Crystal, Symmetry, System, Functional, Result, experiment
tetragonal TaZrN, No. 129, on the lattice of TaMoN, r2SCAN, density of states within about 0.2 eV of the Fermi level 0.578 states/eV per atom, -
monoclinic CaRuCdH6, No. 8, -, PBEsol, elastic Debye temperature 451.2 K, -
orthorhombic SiGe, No. 51, -, PBEsol, volume 21 Å³/atom, -
trigonal InCdGaF6, No. 149, -, PBEsol, computed smallest direct gap 2.759 eV, -
tetragonal LaIrGa3, No. 107, on the lattice of LaNiGa3, r2SCAN, density of states within about 0.2 eV of the Fermi level 0.515 states/eV per atom, -
hexagonal ZnCu, No. 187, -, vdW-DF2, "resistivity times mean free path, ρλ (in the basal plane) 6.950 10⁻¹⁶ Ω m²; resistivity times mean free path, ρλ (along c) 7.808 10⁻¹⁶ Ω m²", -
orthorhombic Ni5As, No. 65, -, r2SCAN, magnetic moment 0.3 μB/atom, -
Ta4Cr3, P6/mmm, +3.6% uniaxial strain along [0001], PBEsol, lowest optical phonon at the zone centre (negative if imaginary) 103.8 cm⁻¹, -
monoclinic ZrTiTa10, No. 12, -, r2SCAN, density of states within about 0.4 eV of the Fermi level 1.343 states/eV per atom; shear modulus (Hill average) 55.42 GPa; Young's modulus (Hill average) 150.7 GPa; highest zone-centre vibration of the computed cell 188.2 cm⁻¹; energy of mixing from TiTa5 and ZrTa5 in the Cmmm structure 4.757 meV/atom; Poisson's ratio (Hill average) 0.359, -
TiCrSi3C5, P3m1, -, PBEsol+SOC, magnetic moment 0.2 μB/atom, -
Sn5SSeTe3, Cm, -, PBEsol, formation energy -0.3 eV/atom, -
InS, R-3m, -, r2SCAN+rVV10, volume 26 Å³/atom, InS (Pnnm): volume 23.29 Å³/atom (diffraction)
rhombohedral Cd5STe4, No. 160, -, r2SCAN, lowest optical phonon at the zone centre (negative if imaginary) 21.30 cm⁻¹, -
monoclinic Ta2AgPdAl2, No. 12, -, HSE06, lowest optical phonon at the zone centre (negative if imaginary) 21.98 cm⁻¹, -
CdPb2SSe2, Cmc21, -, DD-r2SCANH, computed band gap 1.7 eV, -
hexagonal CaMoB4, No. 191, -, HSE06, computed band gap 0.0 eV, -